Calculations on O₆RuTl₂ (P4₂/mnm, No. 136) with r²SCAN yield a crystal density of 8.44 g/cm^3, an E_hull (compound itself excluded from the hull) of 123 meV per atom, a cohesive energy of the solid of 3.80 eV per atom and a DOS(E_F) of 0.23 per eV per atom.
With r²SCAN, we obtain for KSbO₃ (potassium metaantimonate) (Fd3̄m, No. 227) an atomic volume of 14.4 Å³/atom. Experiment gives KSbO3 (R-3) a volume of 15.11 Å³/atom (diffraction).
Calculations on γ-Ca2SiO4 (Pnma) with r²SCAN yield a theoretical VBM–CBM gap of 4.80 eV.
Calculations on Y2V2Si3O12 (I41/acd) with r2SCAN+U yield a largest atom-resolved magnetic moment of 1.55 Bohr magnetons, a J_s of 0.00 T and a FM stabilisation energy against the most favourable competing order of -1 meV per magnetic atom.
With r2SCAN+rVV10, we obtain for Ba₂IP (R3̄m, No. 166) an atomic volume of 39.9 Å³/atom.
Calculations on B₈Ga₂Ti₇Tl₂ (Pm, No. 6) (no spin) with r²SCAN yield an atomic volume of 12.4 Å³/atom.
With r2SCAN+U+rVV10, we obtain for MnCrZrO7 (P-3) a bulk modulus B_0 of 60 GPa.
Calculations on GaNb₃Si₅ (P3₁21, No. 152) with r²SCAN yield an average vacancy-set energy of 2.88 eV.
With r²SCAN, we obtain for GeSi7 (R3m) a theoretical smallest direct gap of 1.64 eV.
With r²SCAN, we obtain for Be₃CdPo₄ (I4̄2m, No. 121) a crystal density of 7.18 g/cm^3, an E_hull (compound itself excluded from the hull) of 33 meV per atom and a cohesive energy of the solid of 2.80 eV per atom.
Calculations on ordered Cs₀.₅Na₀.₅LuTe₂ (P6₃/mmc, No. 194) with HSE yield a theoretical smallest direct gap of 2.69 eV and a bandgap calculated with spin–orbit coupling (SOC) of 1.57 eV.
Calculations on AgBa₈Bi₈Cl₃₉ (P2, No. 3) with HSEsol yield a theoretical VBM–CBM gap of 0.92 eV.